Simulation summary

NiPSe3 [R3, no. 146], (0001)-plane biaxial strain: +1.5% by rev-vdW-DF2 => largest local magnetic moment (spin contribution) 0.890 Bohr magnetons, energy relative to the unstrained structure 4.027 meV/atom, half-trace of the in-plane stress tensor (compression negative) 2.060 GPa
AgCu3O2 [R-3m] by PBEsol (remark: doubtful) => formation energy -0.35 eV per atom
Ti2SnO6 [C222, no. 21] by rigid-ion Morse (force field) (remark: without LO-TO splitting) => highest phonon wavenumber at q = 0 (without LO–TO splitting) 947 cm^-1
BaPt5 [P6/mmm, no. 191], (0001)-plane biaxial strain: -1% by r2SCAN => average volume per atom 19.2 Å³ per atom
cubic RbPbI3 [Pm-3m] by PET-OMat-S (machine-learned potential) => formation energy -1.07 eV per atom
GaN [P-6m2], at 10 GPa by HSE06 => calculated bandgap 0.00 eV; vs measured: GaN (P63mc) at ambient pressure: band gap = 3.4 eV (bulk)
3R-CaSi2, (0001)-plane biaxial strain: -1.2% by PBEsol => lattice parameter along the a axis 3.764 Å, c lattice constant 15.74 Å, calculated density 2.483 g cm⁻³, mean nearest-neighbour distance 2.604 Å, smallest first-neighbour distance of silicon 2.384 Å, maximum first-shell Si–neighbour separation r_max 2.384 Å; vs measured: unstrained CaSi2 (3-layer polytype, R-3m): a = 3.825, c = 15.882 Å (powder X-ray diffraction); unstrained CaSi2 (C12, R-3m): density = 2.5 g/cm³
Ag2CO3 [P21/m] by PBE => m_e* 0.74 m_e
CSi11 [P3m1] by MACE-MPA-0 (machine-learned potential) => average volume per atom 18.9 Å³ per atom
SrCaCu2O4 [P4/mmm, no. 123], (110)-plane biaxial strain: -1% by AM05 => D(E) averaged from about 0.2 eV below to about 0.2 eV above E_F 0.184 states/eV per atom, energy relative to the unstrained structure 2.018 meV/atom, half-trace of the in-plane stress tensor (compression negative) -2.630 GPa
PdNi3Sn4 [Pm, no. 6] by PBEsol => D(E) averaged from about 0.2 eV below to about 0.2 eV above E_F 0.292 states/eV per atom
CuPt-ordered Ga2PAs, in the unit cell of Al2PAs by GFN1-xTB (tight binding) => compression modulus 92 GPa